Calculated properties

ordered In$_{0.5}$Ga$_{0.5}$P$_{0.5}$As$_{0.5}$ [P3m1], Pb substitutional on In (next to 3 As and 1 P), 1 in 8
functional: r²SCAN
remark: doubtful: it includes the strain energy of another functional's geometry
substitutional energy: 1.57 eV

ordered Cd$_{0.5}$Zn$_{0.5}$O [P3m1], N substitutional on O (next to 1 Cd and 3 Zn), 25% N
functional: GGA-PBEsol
calculated gap between the highest occupied and lowest unoccupied levels: 0.000 eV

CsNaF2 [R-3m]
functional: r²SCAN
remark: doubtful: it includes the strain energy of another functional's geometry
formation enthalpy: -2.80 eV/atom

SnSiO4 [P-421m]
functional: PW91
remark: doubtful: it includes the strain energy of another functional's geometry
formation enthalpy: -2.03 eV/atom

O1 Sn1 [Pmn2$_1$], two-dimensional crystal, 2 layers
functional: rev-vdW-DF2
CBM depth below vacuum: 3.25 eV
measured: O1 Sn1 (P4/nmm): electron affinity = 3.8 eV (printed film about 4 nm thick, UPS)

3R-MoS$_2$, two-dimensional crystal, 2 layers
functional: LDA
remark: doubtful
valence band maximum below the vacuum level: 5.56 eV
measured: MoS2 (2H monolayer, P63/mmc): ionisation energy = 6.02 eV (monolayer, UPS)

ordered ZnSn$_{0.25}$Ge$_{0.25}$Si$_{0.5}$N$_2$ [P1]
functional: PET-MAD-S 1.6 (machine-learned potential)
formation enthalpy: -0.59 eV/atom

Br1 Mg2 P1 [R3m], (11$\bar{2}$0)-oriented surface, 16.9 Å film
functional: PBE0@PBE
calculated energy gap: 2.26 eV

Y2Sc3N5 [I4/mmm], (110) surface, 4.7 Å film
functional: GGA-PBEsol
calculated energy gap: 0.37 eV

Ag1 Al3 Co1 Ni1 [P3m1]
functional: GGA-PBE
volume per atom: 13.4 Å³/atom

Al1 As1 Ga2 Sb2 [P3m1], (11$\bar{2}$0)-oriented surface, 4.2 Å film
functional: PET-OMAD-S (machine-learned potential)
surface energy σ: 0.48 J m-2

Al5 In1 P6 [P3m1], neutral P-site vacancy (site 5 of 6), 48-atom cell, from the pure elements
functional: GGA-PBEsol
E$_f$: 3.94 eV

Hf1 Ni2 Si2 [I4/mmm], (100)-oriented surface, 3.7 Å film
functional: GGA-PBEsol
density of states within about 0.2 eV of the Fermi energy: 0.604 states/eV per atom

Ag3 Co1 [Pm$\bar{3}$m]
functional: WC
remark: doubtful: it includes the strain energy of another functional's geometry
formation enthalpy: 0.39 eV/atom

Nb1 O10 Sb2 V1 [Pm]
functional: GGA-PBE
formation enthalpy: -1.54 eV/atom

Ba2 O6 Ru1 Ti1 [P4/mmm]
functional: GGA-PBEsol
density of states within about 0.4 eV of the Fermi energy: 0.344 states/eV per atom
spin polarisation near the Fermi level: 5.00 %
largest atomic spin magnetic moment: 0.420 Bohr magnetons

rock-salt TiN [Fm-3m], (110) surface, 5.9 Å film
functional: GGA-PBEsol
WF: 3.36 eV
measured: TiN (Fm-3m): work function = 4.5 eV (approximate value)

Al2 Cu1 Ni1 [P4/mmm], (110)-oriented surface, 6.2 Å film
functional: PW91
remark: doubtful
density of states within about 0.2 eV of the Fermi energy: 0.408 states/eV per atom

alpha-TeO$_2$, neutral O-site vacancy, 24-atom cell, Te-rich
functional: WC
remark: doubtful: it includes the strain energy of another functional's geometry
E$_f$: 1.05 eV

N2 Ta1 W1 [P3m1]
functional: GGA-PBEsol
volume per atom: 12.3 Å³/atom

ordered ZnS$_{0.8}$Se$_{0.2}$ [R3m], (11$\bar{2}$0)-oriented surface, 7.7 Å film
functional: PET-OMat-S (machine-learned potential)
surface energy σ: 0.35 J m-2

ordered TiGe$_{0.5}$Si$_{1.5}$ [P2/c], (001)-oriented surface, 4.3 Å film
functional: GGA-PBEsol
average distance from each atom to its closest neighbor: 2.492 Å
distance between the top and bottom atomic planes of the slab: 2.519 Å
closest atom–atom distance: 2.426 Å

F3 Ga1 [R$\bar{3}$c], neutral Ga-site vacancy, 32-atom cell
functional: r²SCAN
largest atomic spin magnetic moment: 0.494 Bohr magnetons

cinnabar HgTe, (10$\bar{1}$0)-oriented surface, 9.1 Å film
functional: GGA-PBEsol
WF: 4.48 eV
measured: HgTe (F-43m): work function = 5.9 eV